Simulation summary

hybrid DFT (HSE06) run on Al2AuPt2Ru [P-4m2, no. 115] finished: electronic density of states near the Fermi level (within about 0.2 eV) = 0.370 states/eV per atom, C11 = 155.0 GPa, C12 = 176.7 GPa, C13 = 152.1 GPa, C33 = 194.9 GPa, C44 = 60.74 GPa
SevenNet-l3i5 (machine-learned potential) run on AuLaSeTe [R-3m, no. 166] finished: shear modulus (VRH average) = 10.19 GPa, VRH Young's modulus = 27.77 GPa, C11 = 73.41 GPa, C12 = 51.96 GPa, C13 = 14.71 GPa, C33 = 34.96 GPa
r2SCAN+rVV10 run on AlZrHf [P63/mmc, no. 194] finished: cell volume per atom = 20 A^3/atom
rVV10 run on PtNa2Br6 [R-3, no. 148] finished: C44 = 10.41 GPa, highest Γ-point phonon frequency of the simulation cell = 212.9 1/cm, νH = 0.302
DFT-PBEsol run on γ′-Ni3Al [Pm-3m], +3.6% biaxial strain in the (110) plane finished: net magnetization = 0.2 Bohr magnetons per atom; vs observed: unstrained Ni3Al (Pm-3m): saturation moment per atom = 0.0563 μB (magnetization measurement)
hybrid DFT (HSE06) run on AlIn2Y2N5 [R-3m, no. 166], +3% shear, axes [0001] and [11-20] finished: computed Eg (direct) = 2.606 eV
MACE-MPA-0 (machine-learned potential) run on epsilon-SnCu3 [Pmmn, no. 59], (010) in-plane biaxial strain of -1.2% finished: cell volume per atom = 14 A^3/atom; vs observed: unstrained SnCu3 (Pmmn): volume = 14.05 Å³/atom (diffraction)
hybrid DFT (HSE06) run on Na3PSe4 [Pmn21, no. 31] finished: lowest optical-branch frequency at the BZ center (negative for an imaginary mode) = 23.24 1/cm
hybrid DFT (HSE06) run on ordered CdSe0.5Te0.5 [I-42d, no. 122], pressure: 0.5 GPa finished: relative change in volume ΔV/V0 = -1.089 %
DFT-PBEsol run on MnSi4 [I4/mmm, no. 139] finished: net magnetization = 0.1 Bohr magnetons per atom
PET-OMat-S (machine-learned potential) run on AlV2Nb [I4/mmm, no. 139] finished: cell volume per atom = 15 A^3/atom
MACE-MPA-0 (machine-learned potential) run on ZnPtHfMg [F-43m, no. 216] finished: longitudinal sound velocity vl (polycrystalline) = 4.180 km s⁻¹, isotropic aggregate VS = 2.186 km s⁻¹, Debye temperature from elastic constants = 281.7 K
HISS run on Au5Ti [P-62m, no. 189] finished: C44 = 29.22 GPa, νH = 0.385, longitudinal sound velocity vl (polycrystalline) = 3.545 km s⁻¹, isotropic aggregate VS = 1.531 km s⁻¹, Debye temperature from elastic constants = 200.2 K
DFT (r2SCAN) run on AgCuMg2Ba2 [Imma, no. 74] finished: electronic density of states near the Fermi level (within about 0.4 eV) = 0.710 states/eV per atom, highest Γ-point phonon frequency of the simulation cell = 232.2 1/cm, alloy formation enthalpy from the P4/nmm parent compounds BaMgCu and BaMgAg = 4.665 meV atom⁻¹
DFT-PBEsol run on Cd3MgBa2Ge4 [C222, no. 21], (001) in-plane biaxial strain of +1% finished: cell volume per atom = 24 A^3/atom
DFT-PBEsol run on Al2InPAs2 [Imm2, no. 44], pressure: 0.5 GPa (remark: without LO-TO splitting) finished: maximum zone-center phonon frequency (no LO-TO splitting) = 429 1/cm
hybrid DFT (HSE06) run on Al3In2AsP4 [R3m, no. 160] finished: computed Eg (direct) = 2.413 eV, hole effective mass (harmonic mean over directions) = 0.295 m_0
hybrid DFT (HSE06) run on CsHSe [Ama2, no. 40] finished: computed Eg (direct) = 3.800 eV
mBEEF run on SnCr2 [I4/mmm, no. 139] finished: electronic density of states near the Fermi level (within about 0.2 eV) = 0.770 states/eV per atom, avg. Fermi velocity vF = 3.504 10⁵ m/s
SCAN run on ordered Hf1.5Ti0.5Rh [P4mm, no. 99], (001) in-plane biaxial strain of -2.25% finished: electronic density of states near the Fermi level (within about 0.2 eV) = 0.523 states/eV per atom, strain energy Es = 12.11 meV atom⁻¹, ⟨σ∥⟩ (tension positive) = -5.426 GPa
hybrid DFT (HSE06) run on Al2CoIr [Fm-3m, no. 225], fixed IrRhAl2 cell finished: electronic density of states near the Fermi level (within about 0.2 eV) = 0.282 states/eV per atom, electron spin polarization in an energy window around EF = -1.14 %, maximum local spin moment = 1.456 Bohr magnetons
rVV10 run on SeOF2 [Pca21, no. 29], pressure: 8 GPa (remark: without LO-TO splitting) finished: maximum zone-center phonon frequency (no LO-TO splitting) = 833 1/cm
DFT (r2SCAN) run on Zr3C2P [P63/mmc, no. 194] finished: ΔEf = -1.2 eV per atom
DFT (LDA) run on WP2 [C2/m, no. 12], uniaxially strained by -3% along [100] finished: computed band gap = 0.0 eV; vs observed: unstrained WP2 (Cmc21): band gap = 0 eV (a metal, no gap)
PET-OMAD-S (machine-learned potential) run on Mg6S5Se [C2/m, no. 12] finished: lowest optical-branch frequency at the BZ center (negative for an imaginary mode) = 119.7 1/cm
DFT-PBEsol run on nine-layer rhombohedral RuBaO3, uniaxially strained by -1.6% along [0001] finished: electronic density of states near the Fermi level (within about 0.4 eV) = 0.600 states/eV per atom, strain energy Es = 2.351 meV atom⁻¹, σ_uniaxial (tensile > 0) = -3.456 GPa
hybrid DFT (HSE06) run on BaKP [F-43m, no. 216] (remark: without LO-TO splitting) finished: maximum zone-center phonon frequency (no LO-TO splitting) = 176 1/cm
DFT (r2SCAN) run on Ti2HgZnO6 [R3, no. 146] (remark: doubtful) finished: CBM effective mass = 1.75 m_0
PET-OMAD-S (machine-learned potential) run on AlGaInN3 [P3m1, no. 156] finished: cell volume per atom = 12 A^3/atom
PET-OMAD-S (machine-learned potential) run on MoC [Cmcm, no. 63] (remark: without LO-TO splitting) finished: maximum zone-center phonon frequency (no LO-TO splitting) = 568 1/cm
DFT-PBEsol run on hexagonal GaP finished: lowest optical-branch frequency at the BZ center (negative for an imaginary mode) = 74.39 1/cm
DFT-PBEsol run on V2Cu4RbCsS8 [Pm, no. 6] (remark: doubtful) finished: CBM effective mass = 3.40 m_0